Computed values

Q: What does LDA give for AlCo₂Fe (space group Cmcm) (remark: doubtful: it includes the strain energy of another functional's geometry)?
A: The formation energy per atom is -0.33 eV per atom.
When AlCo2Fe (alloy, Pm-3m) is measured, the formation enthalpy is -90 kJ/mol (298 K, high-temperature direct synthesis calorimetry).